DFT results

When Cu5 Te1 Y1 (P4/mmm, tetragonal) is calculated with r2SCAN+SOC, the volume is 17 Å³ per atom. When Ag2 Rb2 S4 Th1 (C2/m, monoclinic) is calculated with mTASK (remark: doubtful), the direction-averaged hole mass m_h (harmonic mean) is 1.170 m_e. When Pt7Au (Fm-3m) is calculated with GFN1-xTB (tight binding), the volume is 17 Å³ per atom. When LaPtSn (P-6m2) (-2.4% biaxial strain in the (11-20) plane) is calculated with HSE06, the calculated band-gap energy is 0.0 eV. We ran HSE12 on Al2 As1 In2 N3 (Cmm2, orthorhombic) and found that its volume is 15 Å³ per atom. When Ba1 Cu1 Ga1 Sr1 (R3m, rhombohedral) is calculated with PET-MAD-S 1.6 (machine-learned potential), the volume is 35 Å³ per atom. We ran SevenNet-l3i5 (machine-learned potential) on Al1 Ba2 O6 Ru1 (Fm-3m, cubic) (remark: not the ground state; doubtful: the differences between the cells may be largely numerical noise or rounding; without LO-TO splitting) and found that its highest phonon wavenumber at q = 0 (without LO–TO splitting) is 681 cm-1. When Al6 Si5 (R-3c, rhombohedral) (-0.8% biaxial strain in the (0001) plane) is calculated with GGA-PBEsol (remark: without LO-TO splitting), the highest phonon wavenumber at q = 0 (without LO–TO splitting) is 440 cm-1. When TaNbMo3 (R3m) is calculated with LAK, the near-Fermi-level density of states (DOS, window half-width ≈ 0.2 eV) is 0.453 states/eV per atom. We ran SevenNet-l3i5 (machine-learned potential) on CdIn2GeSbAs3 (Cm) (+1.5% uniaxial strain along [010], other dimensions held) and found that its strain energy E_s is 1.492 meV per atom and its uniaxial normal stress (compression negative) is 1.065 GPa. We ran PET-OMat-S (machine-learned potential) on As4 In2 Sr3 (C2/m, monoclinic) and found that its ΔH_f is -0.8 eV atom⁻¹. When Al1 Nb1 Ti1 (Imm2, orthorhombic) is calculated with HSE06 (remark: doubtful: it includes the strain energy of another functional's geometry), the ΔH_f is -0.3 eV atom⁻¹. In experiments on unstrained CdCN2 (R-3m), the volume is 13.10 Å³/atom (diffraction). When CdCN2 (cadmium cyanamide) (R-3m, rhombohedral) (+1% biaxial strain in the (0001) plane) is calculated with PET-MAD-S 1.6 (machine-learned potential), the volume is 13 Å³ per atom. When Ag1 Cu1 Pt4 Ti4 (Pmm2, orthorhombic) is calculated with GGA-PBEsol, the ΔH_f is -0.6 eV atom⁻¹. When AgBO2 (silver metaborate) (I-42d, tetragonal) is calculated with r2SCAN+rVV10, the conduction-band effective mass is 0.48 m_e. When Cu1 Ge2 Sr1 Zn1 (I-4m2, tetragonal) is calculated with r²SCAN, the phonon resistivity ρ_ph perpendicular to c at T = 300 K is 13.66 μΩ cm, the ρ_c (phonon-limited, 300 K) is 18.63 μΩ cm, the λ_e-ph is 0.305 and the electron MFP at 300 K is 13.57 nm.